TaTiBa₂O₆ (space group #123) by PBE -> volume per atom 13.6 Å^3/atom
SiO₂ (silica) (space group #5) by PBE+D3(BJ) -> volume per atom 17.0 Å^3/atom [experiment: SiO2 (P3221): volume 12.55 Å³/atom (diffraction)]
Bi₂VCd (space group #166) by PBE -> volume per atom 26.4 Å^3/atom
ordered AlSb₀.₅P₀.₅ (space group #160) by MACE-MPA-0+D3(BJ) (machine-learned potential) -> volume per atom 23.9 Å^3/atom
Pd (space group R-3m) by GFN1-xTB (tight binding) -> volume per atom 15.9 Å^3/atom [experiment: Pd (Fm-3m): volume 14.75 Å³/atom (diffraction)]
Sn₃HfO₈ (space group #121), under 7.5 GPa by PET-MAD-S 1.6 (machine-learned potential) -> volume per atom 10.9 Å^3/atom
MgCu2-type Ni₂Sc by r2SCAN -> volume per atom 13.4 Å^3/atom [experiment: volume 13.72 Å³/atom (diffraction)]
Sn₆Cu₅Au (space group #12), +1.5% uniaxial deformation along [100] by PBEsol -> volume per atom 19.1 Å^3/atom
NiPd₂PtSi₄ (space group #6) by SevenNet-0 (machine-learned potential) -> volume per atom 14.5 Å^3/atom
Ni₆FeMn (space group #123), +0.8% uniaxial deformation along [001] by MEAM (force field) -> volume per atom 11.3 Å^3/atom
NaTl (space group Cmmm) by PBE -> volume per atom 28.8 Å^3/atom [experiment: NaTl (Fd-3m): volume 26.19 Å³/atom (diffraction)]
Mo (molybdenum) by r2SCAN -> volume per atom 15.7 Å^3/atom [experiment: volume 15.58 Å³/atom (diffraction)]
TaVO₄ (space group #109), under biaxial strain of -2% in the (001) plane by PET-OMat-S (machine-learned potential) -> volume per atom 11.3 Å^3/atom
NaYbSe2 (space group R-3m), -3% uniaxial strain along [1-100] by PBE -> volume per atom 24.8 Å^3/atom [experiment: unstrained NaYbSe2 (R-3m): volume 24.67 Å³/atom (298 K, diffraction)]
AlCuAg₂ (space group #123), under 4 GPa by PBEsol -> volume per atom 14.4 Å^3/atom
Ru₂SnPb₃O₉ (space group #123), under biaxial strain of +1% in the (100) plane by PBEsol -> volume per atom 12.8 Å^3/atom